## rock salt titanium mononitride
derived from r2SCAN and from the RPA on formation and cohesion (on PBEsol's orbitals) results
ΔEf(RPA) − ΔEf(DFT): 0.21 eV/atom

## hexagonal MnCoB (space group P6̄2m, no. 189)
r2SCAN results
highest magnetic moment on any atom: 2.99 μ_B
magnetic polarization J: 1.69 T
spin polarization ratio at the Fermi energy (absolute value): 38 %
energy of the lowest non-ferromagnetic order relative to the ferromagnetic state: 126.8 meV per magnetic atom

## SrMg4PbSb2 (space group R-3m), no spin
r2SCAN results
volume: 28.9 Å³/atom

## tetragonal Gd₂Ni₃B₃C₂ (space group P4/nmm, no. 129)
r2SCAN results
E_form: -0.53 eV/atom

## CsBaLaWO6 (space group F-43m)
HSE06 results
theoretical band-gap energy: 3.92 eV

## NaScCrF6 (space group Pc)
r2SCAN+U results
D_calc: 3.26 g/cm3
E_hull (compound itself excluded from the hull): 32 meV atom⁻¹

## Rb2O (space group Cmcm)
r2SCAN results
net spin moment: 0.00 Bohr magnetons per atom

## CaLaO2(NO2) (space group Cm)
HSE06 results
E_form: -2.18 eV/atom

## tetragonal TcAl (space group P4/nmm, no. 129)
r2SCAN results
E_form: -0.46 eV/atom

## orthorhombic LiSr₂Be₂N₃ (space group Immm, no. 71)
r2SCAN+rVV10 results
volume: 14.6 Å³/atom

## tetragonal TlAuCl₂ (space group I4/mcm, no. 140)
r2SCAN results
D_calc: 6.91 g/cm3
E_hull (compound itself excluded from the hull): 20 meV atom⁻¹
cohesive energy per atom: 2.78 eV/atom

## tetragonal LaPd₂Al₂ (space group P4/nmm, no. 129)
r2SCAN results
volume: 19.7 Å³/atom

## tetragonal TlSrF₄ (space group P4/mmm, no. 123)
PBE results
volume: 16.8 Å³/atom

## rhombohedral bismuth manganite (BiMnO₃) (space group R3̄, no. 148)
HSE06 results
theoretical band-gap energy: 1.62 eV
experimental value: BiMnO3 (monoclinic distorted perovskite, C2/c): band gap = 0.9 eV (powder, soft X-ray emission and absorption)

## UVB4 (space group Pbam), no spin
r2SCAN results
volume: 9.9 Å³/atom

## rhombohedral Hf₂SiTe₂ (space group R3m, no. 160)
r2SCAN+rVV10 results
E_form: -0.77 eV/atom

## tetragonal Zr₂TlGe₂Te₂ (space group I4/mmm, no. 139)
r2SCAN results
E_form: -0.76 eV/atom

## rhombohedral YAuSn (space group R3m, no. 160)
LDA results
theoretical band-gap energy: 0.00 eV

## monoclinic Ta₂WOsGe₂ (space group C2, no. 5)
r2SCAN results
D_calc: 15.48 g/cm3
cohesive energy per atom: 6.81 eV/atom
N(EF): 0.49 per eV per atom

## monoclinic CaTh₂I₆ (space group C2/m, no. 12)
HSE06 results
theoretical lowest direct bandgap: 0.85 eV

## orthorhombic EuRuAl₂ (space group Cmcm, no. 63)
PBE results
D_calc: 6.28 g/cm3
E_hull (compound itself excluded from the hull): 76 meV atom⁻¹
cohesive energy per atom: 4.33 eV/atom
N(EF): 0.91 per eV per atom

## CaTh6Pt3 (space group P63mc), no spin
r2SCAN results
theoretical band-gap energy: 0.00 eV

## orthorhombic YMoC₂ (space group Pnma, no. 62)
r2SCAN results
E_form: -0.36 eV/atom

## tetragonal CeFeRh₆ (space group P4/mmm, no. 123)
r2SCAN results
D_calc: 11.27 g/cm3
E_hull (compound itself excluded from the hull): 48 meV atom⁻¹
cohesive energy per atom: 5.50 eV/atom
N(EF): 0.64 per eV per atom

## hexagonal ZrIrBe (space group P6̄2m, no. 189)
r2SCAN results
shear modulus: 103.5 GPa
Young's modulus of elasticity: 264 GPa

## rhombohedral BiRuF₆ (space group R3̄, no. 148)
r2SCAN results
volume: 15.1 Å³/atom

## trirutile Cr₂MoO₆
r2SCAN results
E_form: -2.27 eV/atom

## CaAl2O4 (space group P2/c)
r2SCAN results
net spin moment: 0.00 Bohr magnetons per atom

## monoclinic lanthanum manganite (LaMnO₃) (space group C2/c, no. 15)
r2SCAN+U+rVV10 results
highest magnetic moment on any atom: 3.45 μ_B
magnetic polarization J: 0.78 T
spin polarization ratio at the Fermi energy (absolute value): 100 %
energy of the lowest non-ferromagnetic order relative to the ferromagnetic state: 95 meV per magnetic atom
experimental value: LaMnO3 (orthorhombic, Pnma): ordered moment = 3.7 μB (for Mn, 4.2 K)

## monoclinic LuScNiSi₂ (space group C2/m, no. 12)
r2SCAN results
highest magnetic moment on any atom: 0.13 μ_B
magnetic polarization J: 0.09 T
spin polarization ratio at the Fermi energy (absolute value): 23 %
energy of the lowest non-ferromagnetic order relative to the ferromagnetic state: 23 meV per magnetic atom

## trigonal sodium tetrahydrogallate (NaGaH₄) (space group P3₁21, no. 152)
r2SCAN results
D_calc: 2.09 g/cm3
E_hull (compound itself excluded from the hull): 9 meV atom⁻¹
cohesive energy per atom: 2.37 eV/atom

## tetragonal NaBaFe₂O₆ (space group P4/mmm, no. 123)
r2SCAN results
D_calc: 5.46 g/cm3
E_hull (compound itself excluded from the hull): 133 meV atom⁻¹
cohesive energy per atom: 4.70 eV/atom
N(EF): 0.29 per eV per atom